Relaxed structures from a DFT study of Fe on Hf's site in HfO2 (Pca21)

They can include metastable forms and reference structures, such as a clean host or a free molecule. Learned potentials proposed many of the starting structures, and made any amorphous part.

A periodic cell (FeHf31O64, charge +1, net moment 7 μB), relaxed in HSE06 with forces of up to 0.15 eV/Å left:
96
Lattice="10.4923 0 0 5.2462 -10.0601 0 5.2462 0 -10.1175" pbc="T T T"
Hf 15.914 -8.882 -10.104
Hf 18.479 -6.176 -10.063
Hf 13.343 -6.089 -10.06
Hf 10.66 -3.856 -10.102
Hf 15.922 -3.825 -10.106
Fe 10.721 -9.048 -9.931
O 14.534 -9.865 -8.863
O 19.794 -9.879 -8.882
O 9.296 -4.855 -8.852
O 11.914 -0.17 -8.857
O 11.919 -5.189 -8.823
O 17.158 -5.2 -8.832
O 14.545 -4.826 -8.838
O 6.675 -0.196 -8.833
O 11.205 -7.889 -8.333
O 16.459 -7.866 -8.321
O 8.576 -7.186 -8.3
O 13.831 -7.198 -8.317
O 5.96 -2.851 -8.299
O 11.199 -2.841 -8.329
O 8.58 -2.166 -8.316
O 13.819 -2.162 -8.3
Hf 12.942 -8.87 -7.577
Hf 18.208 -8.88 -7.592
Hf 10.331 -6.219 -7.569
Hf 15.575 -6.204 -7.556
Hf 7.713 -3.835 -7.561
Hf 12.936 -3.828 -7.552
Hf 5.075 -1.171 -7.585
Hf 10.323 -1.165 -7.589
O 9.087 -9.869 -6.333
O 14.336 -9.86 -6.332
O 6.457 -5.212 -6.309
O 11.696 -5.214 -6.298
O 9.079 -4.843 -6.313
O 14.319 -4.842 -6.319
O 6.463 -0.184 -6.321
O 11.711 -0.189 -6.331
O 7.159 -7.891 -5.787
O 12.406 -7.88 -5.779
O 9.782 -7.209 -5.78
O 15.028 -7.194 -5.765
O 7.157 -2.853 -5.769
O 12.394 -2.855 -5.77
O 4.53 -2.17 -5.784
O 9.779 -2.174 -5.796
Hf 10.665 -8.889 -5.056
Hf 15.905 -8.893 -5.07
Hf 8.044 -6.215 -5.053
Hf 5.412 -3.844 -5.062
Hf 8.049 -1.163 -5.062
Hf 13.283 -1.177 -5.069
Hf 13.269 -6.191 -5.048
Hf 10.65 -3.845 -5.03
O 9.264 -9.873 -3.802
O 14.523 -9.866 -3.806
O 6.648 -5.217 -3.784
O 11.901 -5.22 -3.771
O 9.271 -4.854 -3.784
O 14.517 -4.828 -3.803
O 6.645 -0.204 -3.794
O 11.887 -0.205 -3.805
O 5.975 -7.885 -3.259
O 11.197 -7.888 -3.252
O 8.576 -7.216 -3.251
O 3.32 -2.171 -3.252
O 8.583 -2.182 -3.267
O 13.845 -7.204 -3.221
O 5.944 -2.87 -3.236
O 11.192 -2.861 -3.22
Hf 7.694 -8.935 -2.593
Hf 5.093 -6.181 -2.608
Hf 12.942 -8.904 -2.535
Hf 10.316 -6.212 -2.523
Hf 12.937 -3.855 -2.514
Hf 7.712 -3.835 -2.541
Hf 5.066 -1.182 -2.529
Hf 10.321 -1.139 -2.49
O 14.259 -9.921 -1.302
O 9.048 -9.84 -1.26
O 3.849 -4.934 -1.26
O 9.091 -4.808 -1.258
O 6.42 -0.179 -1.26
O 6.45 -5.336 -1.217
O 11.692 -5.222 -1.239
O 1.211 -0.151 -1.238
O 12.458 -7.872 -0.721
O 7.165 -7.841 -0.728
O 4.625 -7.369 -0.72
O 9.756 -7.202 -0.711
O 1.931 -2.868 -0.713
O 7.159 -2.893 -0.733
O 4.529 -2.184 -0.736
O 9.788 -2.163 -0.708
Hf 2.79 -1.166 -0.003
Hf 8.035 -1.172 0.001

A periodic cell (FeHf31O64, net moment 6 μB), relaxed in HSE06:
96
Lattice="10.4923 0 0 5.2462 -10.0601 0 5.2462 0 -10.1175" pbc="T T T"
Hf 15.909 -8.89 -10.108
Hf 13.276 -6.211 -10.096
Hf 18.484 -6.169 -10.062
Hf 10.665 -3.85 -10.109
Hf 15.892 -3.849 -10.102
Fe 10.821 -8.963 -9.955
O 14.546 -9.873 -8.863
O 19.815 -9.858 -8.907
O 9.29 -4.842 -8.854
O 11.921 -0.176 -8.855
O 11.91 -5.213 -8.84
O 17.149 -5.204 -8.831
O 14.53 -4.842 -8.84
O 6.689 -0.197 -8.819
O 11.212 -7.886 -8.279
O 16.465 -7.869 -8.328
O 8.576 -7.17 -8.284
O 13.834 -7.202 -8.302
O 11.209 -2.851 -8.32
O 5.956 -2.849 -8.304
O 8.587 -2.169 -8.308
O 13.831 -2.161 -8.308
Hf 12.951 -8.877 -7.569
Hf 18.221 -8.878 -7.607
Hf 10.33 -6.207 -7.566
Hf 15.57 -6.203 -7.569
Hf 7.706 -3.836 -7.567
Hf 12.95 -3.842 -7.575
Hf 10.334 -1.169 -7.588
Hf 5.078 -1.148 -7.604
O 9.091 -9.86 -6.34
O 14.345 -9.868 -6.337
O 6.457 -5.209 -6.313
O 11.708 -5.213 -6.305
O 9.081 -4.838 -6.315
O 14.325 -4.837 -6.317
O 6.465 -0.185 -6.314
O 11.722 -0.189 -6.327
O 7.17 -7.883 -5.802
O 12.42 -7.892 -5.756
O 9.793 -7.196 -5.759
O 15.033 -7.194 -5.771
O 7.163 -2.852 -5.777
O 12.408 -2.852 -5.774
O 4.536 -2.157 -5.783
O 9.791 -2.172 -5.793
Hf 15.923 -8.887 -5.07
Hf 8.042 -6.21 -5.051
Hf 5.414 -3.832 -5.063
Hf 8.051 -1.166 -5.06
Hf 13.287 -1.162 -5.054
Hf 10.661 -8.891 -5.047
Hf 13.279 -6.196 -5.046
Hf 10.662 -3.844 -5.034
O 9.271 -9.873 -3.798
O 14.527 -9.864 -3.824
O 6.651 -5.214 -3.788
O 11.906 -5.219 -3.774
O 9.278 -4.849 -3.787
O 14.527 -4.83 -3.799
O 6.652 -0.202 -3.794
O 11.895 -0.183 -3.78
O 5.956 -7.872 -3.285
O 3.32 -2.177 -3.253
O 8.584 -2.188 -3.279
O 11.19 -7.89 -3.242
O 8.558 -7.206 -3.233
O 13.837 -7.197 -3.227
O 5.945 -2.858 -3.249
O 11.197 -2.86 -3.23
Hf 5.094 -6.179 -2.592
Hf 7.653 -8.883 -2.489
Hf 12.949 -8.904 -2.543
Hf 10.306 -6.212 -2.521
Hf 12.934 -3.853 -2.507
Hf 7.701 -3.84 -2.524
Hf 5.061 -1.168 -2.529
Hf 10.314 -1.142 -2.5
O 14.24 -9.962 -1.345
O 9.06 -9.873 -1.263
O 3.826 -4.929 -1.261
O 9.051 -4.857 -1.255
O 6.417 -0.168 -1.261
O 6.415 -5.248 -1.247
O 11.676 -5.223 -1.241
O 1.201 -0.195 -1.224
O 7.106 -7.874 -0.693
O 12.489 -7.877 -0.718
O 4.563 -7.365 -0.711
O 9.783 -7.216 -0.717
O 1.927 -2.882 -0.701
O 7.156 -2.858 -0.732
O 4.522 -2.194 -0.741
O 9.779 -2.195 -0.728
Hf 2.786 -1.174 -0.001
Hf 8.051 -1.157 -0.008

A periodic cell (FeHf31O64, charge -4, net moment 2 μB), relaxed in HSE06 with forces of up to 0.14 eV/Å left:
96
Lattice="10.4923 0 0 5.2462 -10.0601 0 5.2462 0 -10.1175" pbc="T T T"
Hf 15.89 -3.892 -10.105
Hf 10.633 -3.815 -10.104
Hf 13.171 -6.324 -10.002
Fe 11.049 -8.072 -9.667
O 14.489 -9.88 -8.902
O 19.644 -9.899 -8.851
O 9.252 -4.816 -8.864
O 11.831 -0.213 -8.903
O 17.134 -5.24 -8.849
O 11.91 -5.135 -8.8
O 14.525 -4.848 -8.828
O 6.647 -0.303 -8.807
O 16.411 -7.924 -8.297
O 8.53 -7.157 -8.257
O 5.933 -2.893 -8.285
O 11.21 -2.85 -8.285
O 8.584 -2.194 -8.309
O 13.839 -2.195 -8.309
O 13.799 -7.138 -8.146
Hf 18.217 -8.927 -7.66
O 11.057 -8.086 -7.728
Hf 5.082 -1.099 -7.666
Hf 12.905 -8.914 -7.615
Hf 10.333 -6.212 -7.581
Hf 15.589 -6.203 -7.58
Hf 7.689 -3.86 -7.6
Hf 12.98 -3.85 -7.565
Hf 10.299 -1.175 -7.632
O 14.368 -9.895 -6.373
O 11.757 -0.229 -6.401
O 9.117 -9.858 -6.341
O 6.471 -5.228 -6.307
O 11.742 -5.241 -6.293
O 9.094 -4.832 -6.326
O 14.363 -4.825 -6.297
O 6.498 -0.253 -6.293
O 7.205 -7.917 -5.821
O 15.075 -7.184 -5.771
O 7.192 -2.888 -5.764
O 4.559 -2.177 -5.783
O 9.816 -2.177 -5.791
O 9.817 -7.13 -5.673
O 12.427 -2.883 -5.748
O 12.515 -7.962 -5.606
Hf 10.701 -8.863 -5.106
Hf 15.929 -8.917 -5.147
Hf 8.048 -6.227 -5.052
Hf 8.058 -1.179 -5.063
Hf 13.324 -1.178 -5.091
Hf 13.329 -6.213 -5.025
Hf 5.433 -3.856 -5.037
Hf 10.672 -3.868 -5.035
O 14.545 -9.872 -3.859
O 11.886 -0.203 -3.898
O 9.301 -9.897 -3.842
O 6.712 -5.2 -3.769
O 11.924 -5.223 -3.778
O 9.304 -4.857 -3.782
O 14.574 -4.871 -3.767
O 6.671 -0.195 -3.792
O 5.939 -7.894 -3.419
O 8.593 -7.23 -3.29
O 3.321 -2.182 -3.263
O 8.583 -2.212 -3.294
O 11.166 -7.913 -3.206
O 13.823 -7.191 -3.223
O 11.192 -2.875 -3.227
O 5.947 -2.84 -3.25
Hf 7.634 -8.916 -2.579
Hf 12.953 -8.889 -2.533
Hf 5.133 -6.3 -2.453
Hf 10.278 -6.23 -2.498
Hf 7.707 -3.853 -2.486
Hf 12.944 -3.864 -2.505
Hf 5.072 -1.154 -2.542
Hf 10.324 -1.138 -2.494
O 14.186 -10.045 -1.418
O 1.353 -0.326 -1.402
O 9.082 -9.81 -1.3
O 11.69 -5.246 -1.262
O 9.052 -4.862 -1.256
O 3.821 -4.821 -1.253
O 6.402 -0.172 -1.284
O 6.396 -5.129 -1.234
O 7.06 -7.67 -1.112
O 4.456 -7.224 -0.795
O 12.383 -7.906 -0.702
O 9.74 -7.195 -0.652
O 1.924 -2.91 -0.678
O 7.141 -2.82 -0.72
O 9.793 -2.209 -0.715
O 4.512 -2.138 -0.735
Hf 10.631 -8.899 -0.026
Hf 13.336 -6.233 -0.002
Hf 2.712 -1.111 -0.043
Hf 8.059 -1.131 -0.006
